[hybrid DFT (HSE06)] tetragonal Al3CoRhIr [P4mm, tetragonal], (110) surface plane, 4.2 Å thin film (remark: doubtful): density of states within about 0.2 eV of the Fermi level = 0.377 states/eV per atom
[DFT (PBEsol)] tetragonal CdZr [P4/nmm, tetragonal], (110) surface plane, 4.3 Å thin film: density of states within about 0.2 eV of the Fermi level = 1.060 states/eV per atom
[r2SCAN-L] tetragonal ZnAu5Sr [I-4m2, tetragonal], (100) surface plane, 7.1 Å thin film (remark: doubtful): density of states within about 0.2 eV of the Fermi level = 0.245 states/eV per atom
[TM] Ni4AgAl5 [P4/mmm], (101) surface, 11.3 Å film: density of states within about 0.2 eV of the Fermi level = 0.463 states/eV per atom
[DFT (r2SCAN)] hexagonal RuLaMg [P-62m, hexagonal], (10-10) surface plane, 6.3 Å thin film: density of states within about 0.2 eV of the Fermi level = 0.597 states/eV per atom
[DFT (r2SCAN)] rhombohedral NiPt2Ge4 [R-3m, rhombohedral], (11-20) surface plane, 7.8 Å thin film: density of states within about 0.2 eV of the Fermi level = 0.448 states/eV per atom
[r2SCAN+SOC] monoclinic TaHf2Se6 [C2/m, monoclinic], sheet, thickness 1 layer: density of states within about 0.2 eV of the Fermi level = 0.319 states/eV per atom
[DFT (PBEsol)] Cu5Ge [Cmmm], (100) surface, 5.5 Å film (remark: doubtful): density of states within about 0.2 eV of the Fermi level = 0.462 states/eV per atom
[HISS] orthorhombic SrBaGe3 [Cmcm, orthorhombic], (100) surface plane, 9.7 Å thin film: density of states within about 0.2 eV of the Fermi level = 0.374 states/eV per atom
[DFT (PBEsol)] hexagonal AlV4C2P [P-6m2, hexagonal]: density of states within about 0.2 eV of the Fermi level = 0.445 states/eV per atom, shear modulus (Hill average) = 150.2 GPa, Young's modulus (Hill average) = 362.2 GPa, elastic constant C11 = 378.6 GPa, elastic constant C12 = 88.94 GPa, elastic constant C13 = 138.3 GPa
[DFT (PBEsol)] TbCuSb2 [P4/nmm]: density of states within about 0.2 eV of the Fermi level = 1.891 states/eV per atom, spin polarisation near the Fermi level = -83.84 %, largest spin moment on one atom = 5.831 μB [observed: ordered moment 7.8 μB (for Tb, 1.4 K, neutron powder diffraction)]
[HSEsol] Nb2WMo6 [C2/m], (100) surface, 6.1 Å film: density of states within about 0.2 eV of the Fermi level = 0.639 states/eV per atom
[GAM] Y3Ru2Zn [P4/mmm]: density of states within about 0.2 eV of the Fermi level = 0.694 states/eV per atom
[hybrid DFT (HSE06)] tetragonal NiLaGe3 [I4mm, tetragonal], (100) surface plane, 8.7 Å thin film (remark: doubtful): density of states within about 0.2 eV of the Fermi level = 0.204 states/eV per atom
[DFT (r2SCAN)] tetragonal AlRh5 [P4/mmm, tetragonal], (110) surface plane, 7.7 Å thin film: density of states within about 0.2 eV of the Fermi level = 1.506 states/eV per atom
[r2SCAN+rVV10] rhombohedral VInCGe [R3m, rhombohedral], sheet, 2 monolayers: density of states within about 0.2 eV of the Fermi level = 0.368 states/eV per atom
[r2SCAN+rVV10] hexagonal NiZrGe [P63mc, hexagonal], (11-20) surface plane, 8.1 Å thin film: density of states within about 0.2 eV of the Fermi level = 0.521 states/eV per atom
[DFT (r2SCAN)] RhVAs, (100) film, about 12 Å thick, with phosphorus in place of the outermost arsenic: density of states within about 0.2 eV of the Fermi level = 0.687 states/eV per atom, spin polarisation near the Fermi level = 26.19 %, largest spin moment on one atom = 1.893 μB
[DFT (r2SCAN)] CaCo2Si2, (100) film, about 10 Å thick: density of states within about 0.2 eV of the Fermi level = 0.612 states/eV per atom
[r2SCAN+SOC] tetragonal Ga2Ca2Sr [I4/mmm, tetragonal], (100) surface plane, 9.7 Å thin film: density of states within about 0.2 eV of the Fermi level = 0.750 states/eV per atom
[r2SCAN+SOC] Ir3Rh [Pm-3m], (111) surface, 8.8 Å film (remark: doubtful): density of states within about 0.2 eV of the Fermi level = 1.046 states/eV per atom
[HSEsol] trigonal Ga2Ir2LaSr [P-3m1, trigonal], (11-20) surface plane, 8.6 Å thin film: density of states within about 0.2 eV of the Fermi level = 0.462 states/eV per atom
[EV93] LaAg2Zn [R-3m], (11-20) surface, 11.4 Å film: density of states within about 0.2 eV of the Fermi level = 0.846 states/eV per atom
[DFT (r2SCAN)] tetragonal PtMo4Ta5 [P4/mmm, tetragonal], (101) surface plane, 9.5 Å thin film: density of states within about 0.2 eV of the Fermi level = 0.796 states/eV per atom